DFT-HSE06 gives carbon (C) (space group #227) (-0.5% uniaxial strain along [110]) a calculated band gap of 5.33 eV. Experimentally, unstrained C (diamond, Fd-3m) has a band gap of 5.5 eV (bulk). DFT-HSE06 gives rhombohedral perovskite lanthanum gallate (at 10 GPa) a calculated band gap of 6.10 eV. Experiment gives LaGaO3 (Pnma) at ambient pressure a band gap of 4.4 eV. DFT-HSE06 predicts that Cu3InY2O6 (space group #12) has a calculated band gap of 3.23 eV. vdW-DF2 gives Zr2Na4Se3S3 (space group #8) a calculated band gap of 1.16 eV. r2SCAN0 gives La4Sr3O9 (space group #155) (on the lattice of Ba3La4O9) a calculated band gap of 5.37 eV. evGW0@r2SCAN predicts that NaGeSb (space group #186) (-1% biaxial strain in the (0001) plane) has a calculated band gap of 0.77 eV. DFT-r2SCAN gives Pb3STe2 (space group #44) (on the lattice of Hg3STe2) (remark: doubtful: the gap is so narrow that the bands may be crossed or inverted) a calculated band gap of 0.09 eV. DFT-HSE06 gives hexagonal Al4SiC4 (+0.75% uniaxial strain along [11-20]) a calculated band gap of 1.89 eV. Measurements on unstrained Al4SiC4 (hexagonal wurtzite-type Al4SiC4, P63mc) find a band gap of 2.5 eV (phase modulated spectroscopic ellipsometry). HISS+SOC gives LGSe (LiGaSe2) (space group #122) a calculated band gap of 3.59 eV. Measurements on LiGaSe2 (I-42d) find a band gap of 3.4 eV (powder, optical band gap). HSE03 gives Rh2In3 (space group P-3m1) (at 16 GPa) a calculated band gap of 0.00 eV. DFT-HSE06 gives Al3Ga2As3Sb2 (space group #44) (+3% biaxial strain in the (001) plane, other dimensions held) a calculated band gap of 1.17 eV. evGW@r2SCAN predicts that tetradymite-type Bi2Te2Se (space group R-3m) (+3% uniaxial strain along [1-100], other dimensions held) has a calculated band gap of 0.63 eV. When Bi2Te2Se (R-3m) is measured, the band gap is 0.3 eV (n-type). DFT-PBEsol predicts that In2AgLa (space group #160) (on the lattice of SrAgIn2) has a calculated band gap of 0.00 eV. MS2 gives In5AuS4Se4 (space group #111) a calculated band gap of 0.35 eV. LAK gives MoSnS4 (space group #6) a calculated band gap of 0.00 eV. vdW-DF-cx gives Nb (space group Im-3m) (+2% biaxial strain in the (001) plane, other dimensions held) a calculated band gap of 0.00 eV. Experiment gives unstrained Nb (Im-3m) a band gap of 0 eV (a metal, no gap).